Within LDA, the (100) surface of Mg2Cd3S5 (space group Imm2) (8.1 Å film) is found to have an ionization potential of 6.4 eV.
Within PBEsol, ScLuY2O6 (11-20) (space group P-6m2) (5.4 Å thick) is found to have an ionization potential of 4.4 eV.
Neutral vanadium on the Al site in AlV3Zr2 (space group R-3m) (cell size N_atoms = 24) was studied in r²SCAN, where its density of states within about 0.4 eV of the Fermi level equals 1.368 states/eV per atom.
RhMg2Ca (space group Cmcm) was studied in optB88-vdW, where its density of states within about 0.4 eV of the Fermi level equals 0.471 states/eV per atom.
Pd3Sb2 (space group Ibam) was studied in MACE-MPA-0 (machine-learned potential), where its bulk modulus equals 100 GPa.
Within PET-MAD-S 1.6 (machine-learned potential), AuTi6As2 (space group P-62m) (remark: without LO-TO splitting) is found to have a top optical phonon of 300 cm⁻¹.
Si at the As position in gasparite-(La) (LaAsO4) (1 in every 4 substituted) was studied in HSE06 (remark: doubtful: two programs disagree under PBEsol), where its substitution energy equals -1.9 eV.
In experiments on bulk InBa2O3F (P4/nmm), the band gap is 4.28 eV (powder, diffuse reflectance). InBa2O3F (100) (space group P4/nmm) (6.2 Å thick) was studied in r²SCAN, where its calculated band gap equals 2.0 eV.
Ni5Pd (space group P-6m2) was studied in EAM (force field), where its elastic constant C44 equals 46.44 GPa, its Poisson's ratio (Hill average) equals 0.320, its longitudinal speed of sound in a polycrystal equals 4.960 km/s, its transverse speed of sound in a polycrystal equals 2.550 km/s and its elastic Debye temperature equals 373.9 K.
Within optPBE-vdW, Zn5TeS2Se2 (space group P1) is found to have a mean electron mass of 0.11 electron masses.
Within LDA (VWN), AuRbTe (space group P63/mmc) is found to have a calculated gap between filled and empty levels of 0.000 eV.
Within PBEsol+DMFT, full-Heusler Co2TiGe (remark: doubtful: differences from other cells or methods may come from unequal k-meshes, smearings or other settings) is found to have a largest lasting moment of a d shell in the paramagnet of 0.475 μB, a largest instantaneous moment of a d shell of 1.427 μB and a mass enhancement of the quasiparticles of 1.846.
A sheet of WMoS3Se (space group Pm) (1 layer) was studied in rev-vdW-DF2, where its hole mass (harmonic mean over directions) equals 0.530 m_e.
Within r²SCAN, Pb at the Sn position in SnSrGeO5 (space group C2/c) (1 in every 4 substituted) is found to have a substitution energy of 2.8 eV.
Within BEEF-vdW, Cd at the In position (site 2 of 3) in AlGa3In3Sb7 (space group Cm) (1 in every 9 substituted) is found to have a substitution energy of 0.4 eV.
Experiment gives NiTi2 (Fd-3m) a formation enthalpy of -75.9 kJ/mol, or -0.2622 eV/atom (solution calorimetry in liquid Al). NiTi2 (space group Fd-3m) was studied in optB88-vdW (remark: doubtful: it includes the strain energy of another functional's geometry), where its energy of formation equals -0.3 eV per atom.
Within HSE06, neutral Rh on the Na site in RhNaSe2 (space group R-3m) (cell size N_atoms = 28) is found to have a calculated widest gap near the Fermi level of 1.181 eV, a calculated gap between filled and empty levels of 1.181 eV, a net spin moment of the cell of 2 μB and a largest spin moment on one atom of 1.534 μB.
Within r²SCAN, neutral interstitial I in AuPb2I7 (space group P-1) (30-atom supercell, elemental reference states) is found to have a defect formation energy of 0.7 eV.
Within r²SCAN, neutral interstitial Ag in Zn6Ag6Sr (space group C2/m) (26-atom supercell, elemental reference states) is found to have a defect formation energy of 1.9 eV.
Within rev-vdW-DF2, the (101) surface of TlSe-type TlInTe2 (space group I4/mcm) (10.8 Å film) is found to have an electron affinity of 4.3 eV.
Experimentally, MgSiN2 (Pna21) has a band gap of 5.6 eV (X-ray emission and absorption). Within HSE06, orthorhombic MgSiN2 (space group Pna21) is found to have a calculated widest gap near the Fermi level of 5.579 eV and a calculated gap between filled and empty levels of 5.579 eV.
Au at the Ag position (4-fold site) in Ag5CaF8 (space group I-4) (1 in every 10 substituted) was studied in PBEsol, where its lattice constant a equals 7.034 Å, its lattice constant c equals 8.002 Å, its mean distance from the doped site to its 4 nearest neighbours equals 2.030 Å and its change in volume per atom equals 0.715 %.
Within HSE06, AuCa2O2Cl (space group R-3m) is found to have a bulk modulus of 63 GPa.
Within r²SCAN, neutral Sn on the Pt site in SnNiPtSc (space group F-43m) (cell size N_atoms = 32) is found to have a density of states within about 0.4 eV of the Fermi level of 0.476 states/eV per atom.
Within MACE-MPA-0 (machine-learned potential), In2Hg4AuLiS8 (space group Pm) (remark: doubtful: the cell and its end members may not have kept one structure) is found to have an energy of mixing from LiHg2InS4 and AuHg2InS4 in the Pmn21 structure of 0.153 meV/atom.
Zr2LiN3 (space group P-3m1) was studied in PBEsol (remark: doubtful: it relaxed to a cell whose proportions differ from the given one's by over 8%), where its volume equals 12 Å³ per atom.
Within SG4, orthorhombic InYO3 is found to have a calculated smallest direct gap of 2.754 eV.
Within HISS, an ultrathin sheet of W2S3Te (remark: doubtful) is found to have an ionization potential of 6.4 eV.
The (0001) surface of VPd3 (space group P63/mmc) (8.8 Å film) was studied in HSE06, where its calculated band gap equals 0.0 eV.
An ultrathin sheet of VMg2I6 (space group P-31m) (number of layers: 1) was studied in r2SCAN+D3(BJ), where its cleavage energy equals 0.2 J/m².
Within PBEsol, Sn2GeN4 (space group Imma) is found to have a bulk modulus of 189 GPa.
Within r2SCAN+SOC, Ti substituting for Y (3-fold site) in Y3InN2 (space group P63/mmc) (1 in 18) is found to have a density of states within about 0.4 eV of the Fermi level of 0.327 states/eV per atom.